Q: What does r²SCAN+U+rVV10 give for molybdenum(IV) oxybromide (MoOBr$_{2}$) (C2/c, #15)?
A: The ΔH$_{f}$ is -1.14 eV/atom.

Task: estimate the DFT (r2SCAN) result for Mn$_{3}$Pd$_{4}$In (Pmma, #51).
Answer: net magnetic moment μ 0.00 μB/atom

Q: What does DFT (r2SCAN) give for Ti$_{2}$MoMn$_{2}$AlC$_{4}$ (P$\bar{6}$m2, #187)?
A: The highest magnetic moment on any atom is 2.06 μB, the μ$_{0M}$ is 0.00 T, the absolute DOS spin polarization at E$_{F}$ is 0.00 % and the energy advantage of parallel spin alignment over the best alternative arrangement is -24 meV per magnetic atom.

Task: estimate the HSEsol result for CsLi$_{3}$TiS$_{4}$ (P$\bar{4}$3m, #215).
Answer: net magnetic moment μ 0.00 μB/atom

Q: What does r²SCAN+rVV10 give for Zn2AlAsO6 (P-31m)?
A: The net magnetic moment μ is 0.00 μB/atom.

Task: estimate the r²SCAN+U+rVV10 result for Mg2HfSnO6 (R3).
Answer: cell volume per atom 11.3 Å³ per atom

Task: estimate the r²SCAN+U result for Co$_{13}$O$_{16}$ (R$\bar{3}$m, #166).
Answer: volumetric mass density 6.15 g/cm3 and ΔE vs. competing phases 137 meV atom⁻¹

Task: estimate the DFT (r2SCAN) result for MnIrAl (I4/mmm, #139).
Answer: shear elastic modulus 91 GPa and Young's modulus E 230 GPa

Task: estimate the r²SCAN+U result for MnInF$_{5}$ (Pbam, #55).
Answer: net magnetic moment μ 0.00 μB/atom

Q: What does hybrid DFT (HSE06) give for Cs$_{4}$SiTe$_{4}$ (P$\bar{4}$3n, #218)?
A: The calculated electronic band gap is 2.73 eV.

Task: estimate the DFT (r2SCAN) result for the (100) surface of BaFe2S4 (I422).
Answer: VBM depth below vacuum 5.63 eV

Q: What does DFT (r2SCAN) give for CaScCCl (P6$_{3}$mc, #186)?
A: The net magnetic moment μ is 0.00 μB/atom.

Task: estimate the DFT (r2SCAN) result for CrAu7Bi (R3m).
Answer: volumetric mass density 16.08 g/cm3, ΔE vs. competing phases 38 meV atom⁻¹, atomisation energy per atom 3.31 eV/atom and density of states at the Fermi energy 0.28 per eV per atom

Q: What does DFT (r2SCAN) give for the (112) surface plane of CrVO4-type aluminium phosphate?
A: The surface energy γ is 0.67 J/m².

Q: What does DFT (r2SCAN) give for L10 FePd (P4/mmm)?
A: The net magnetic moment μ is 1.75 μB/atom.
When FePd (alloy, Fm-3m) is measured, the saturation moment per atom is 1.685 μB (magnetic induction).

Q: What does DFT (r2SCAN) give for CaSiF6 (R-3)?
A: The cell volume per atom is 13.5 Å³ per atom.